First-principles data

Bi2FeAlO6 [C2/m, #12] by r²SCAN (remark: doubtful) => magnetization M 0.25 μ_B/atom
niobium phosphide [I4_1md, #109], -3% axial strain in the [110] direction by r²SCAN => softest optical mode frequency at q = 0 (negative if unstable) 184.3 cm^-1
In3Sc3B2N8 [P3m1, #156] by PBE => directionally averaged hole effective mass (harmonic mean) 0.478 m₀
Hf2AuAl3 [R-3m], +2.4% biaxial strain in the (11-20) plane by LDA => atomic volume 17.2 Å³ per atom
AgCu5I6 [Pm, #6], +1.5% axial strain in the [010] direction by PBE => atomic volume 29.5 Å³ per atom
CoBi2FeO6 [C2/m, #12], fixed TiBi2FeO6 cell by PBEsol => D(E) averaged from about 0.2 eV below to about 0.2 eV above EF 0.577 states/eV per atom, spin polarisation in the vicinity of the Fermi level -65.96 %
VRuSi [F-43m, #216] by rSCAN => formation energy from the elements -0.30 eV atom⁻¹
TiSiC2 [Pm, #6], Pm-type order, 67% pairs of dissimilar atoms by PET-OMAD-S (machine-learned potential) => configurational energy (R3m ordering taken as zero) 27.02 meV/atom
VWO5 [Amm2, #38] by PBEsol => atomic volume 12.4 Å³ per atom
GeBi2Se2Te2 [Imm2] by PBEsol (remark: doubtful: the result may have an error that comes from the set-up or the analysis) => d_avg (Bi site to first-shell neighbours) 2.962 angstrom
zinc-blende AlAs [F-43m], +2.4% uniaxial strain along [001] by PBE+D3(BJ) => average electron effective mass 0.44 m₀ [experiment: unstrained AlAs (F-43m): electron mass 0.35 m_e (density-of-states, approximate)]
8H-silicon carbide, +2% biaxial strain parallel to (0001) by MEAM (force field) => atomic volume 10.7 Å³ per atom [experiment: unstrained SiC (8-layer polytype, P63mc): volume 10.34 Å³/atom (diffraction)]
Pb2OF5 [C2/m, #12] by PBEsol => ρ_calc 6.811 g/cc, mean NN distance 2.113 angstrom, cell parameter a 9.576 angstrom, lattice parameter b 6.978 angstrom, lattice constant c 8.583 angstrom, ∠(a, c) of the conventional cell 116.7 deg
GaTaC2 [P6_3mc, #186] by HSE06 => calculated band gap Eg 1.18 eV
rock-salt indium nitride [Fm-3m, #225] by PBEsol => atomic volume 12.5 Å³ per atom [experiment: InN (P63mc): volume 15.39 Å³/atom (diffraction)]
HgCaOSe [P3m1, #156] by MACE-MPA-0 (machine-learned potential) => Hill shear modulus 6.02 GPa, modulus of elasticity (Hill average) 17.37 GPa, elastic constant C11 74.41 GPa, elastic constant C12 46.63 GPa, elastic constant C13 37.14 GPa, elastic constant C33 69.40 GPa